PBE predicts that LaNdO3 [P3m1] has a magnetic moment per atom of 0.60 Bohr magnetons per atom. PBEsol gives Co$_{3}$RuSi$_{4}$ [No. 146] (sheared by +3.6% between the [1$\bar{1}$00] and [0001] axes) a magnetic moment per atom of 0.10 Bohr magnetons per atom. r2SCAN+rVV10 predicts that BiMg$_{2}$Br [No. 160] has a mean atomic volume of 33.0 Å³/atom. PET-MAD-S 1.6 (machine-learned potential) gives GaInSb$_{2}$ [No. 156] (sheared by +1.5% between the [11$\bar{2}$0] and [1$\bar{1}$00] axes) (remark: without LO-TO splitting) a highest optical phonon frequency at Γ of 205 cm-1. HSE06 gives Pb3As2O8 [C2] (on the lattice of Pb3V2O8) a theoretical energy gap of 4.71 eV. PBE gives LiAgSn2 [P-3m1] a mean density of states in a window of roughly ±0.2 eV centred on E$_{F}$ of 0.384 states/eV per atom and a ⟨v$_{F}$⟩ of 9.315 10⁵ m/s. r2SCAN predicts that corundum-type Ta$_{2}$Mg$_{4}$O$_{9}$ (+3% (11$\bar{2}$0) biaxial strain) has a strain perpendicular to the (11$\bar{2}$0) plane of -2.071 %. r2SCAN predicts that Ag (elemental silver) [No. 225] has a mean atomic volume of 17.3 Å³/atom. In experiments on it, the volume is 17.06 Å³/atom (diffraction). HSE06 predicts that PdCs$_{2}$I$_{6}$ [No. 225] (uniaxial strain ∥ [110]: +2%) has a theoretical energy gap of 0.45 eV. HSEsol gives a sheet of Bi2SSe2 a conduction band minimum below the vacuum level of 5.14 eV. PBE predicts that SrGeMoO$_{6}$ [No. 149] has a formation energy of -2.13 eV/atom. LDA predicts that wurtzite indium(III) arsenide has a mean atomic volume of 27.5 Å³/atom. Experimentally, InAs (F-43m) has a volume of 27.79 Å³/atom (diffraction). PBE gives FeCo [No. 187] (-1% (0001) biaxial strain) a magnetic moment per atom of 2.04 Bohr magnetons per atom. In the lab, unstrained FeCo (phase not stated) shows a saturation moment per atom of 2.4 μB (293 K). PBE predicts that TiZr$_{6}$Te$_{2}$ [No. 189] has a mean atomic volume of 22.2 Å³/atom. PET-MAD-S 1.6 (machine-learned potential) predicts that Si$_{2}$GeSn [No. 160] has a mean atomic volume of 24.4 Å³/atom. PBEsol predicts that AlNiCo [No. 156] (-0.75% (10$\bar{1}$0) biaxial strain) has a mean atomic volume of 11.3 Å³/atom. MACE-MPA-0 (machine-learned potential) predicts that Al$_{2}$In$_{3}$As$_{2}$Sb$_{3}$ [No. 44] (-0.75% (001) biaxial strain) has an energy difference ΔE with respect to the unstrained lattice of 0.609 meV per atom and a direction-averaged in-plane stress σ$_{ip}$ (positive for tension) of -0.425 GPa. PET-OMAD-S (machine-learned potential) gives Hf$_{2}$Nb$_{4}$C$_{3}$ [No. 12] a formation energy of -0.59 eV/atom. PBE+U predicts that RbGeVO$_{4}$ [No. 33] has a cell length a of 9.053 Å, a lattice parameter b of 9.721 Å and a unit cell dimension c of 5.755 Å. optB88-vdW predicts that Sn$_{3}$ZrS$_{8}$ [No. 12] (uniaxial strain ∥ [010]: +1%) has a mean atomic volume of 23.6 Å³/atom. TPSS predicts that MgO [Fm-3m] has a K$_{0}$ of 158 GPa. Experiment gives MgO (Fm-3m) a bulk modulus of 163 GPa (300 K, adiabatic). PBE gives LiSbO$_{2}$ [No. 166] (remark: doubtful) a ⟨ε$_{∞}$⟩ of 6.645. HSE06 predicts that Rb2NaFeF6 [Fm-3m] has a maximum atom-resolved spin moment of 4.344 μ_B. PET-OMat-S (machine-learned potential) gives SnInTa$_{2}$S$_{4}$ [No. 187] (uniaxial strain ∥ [0001]: -0.75%) a mean atomic volume of 21.3 Å³/atom.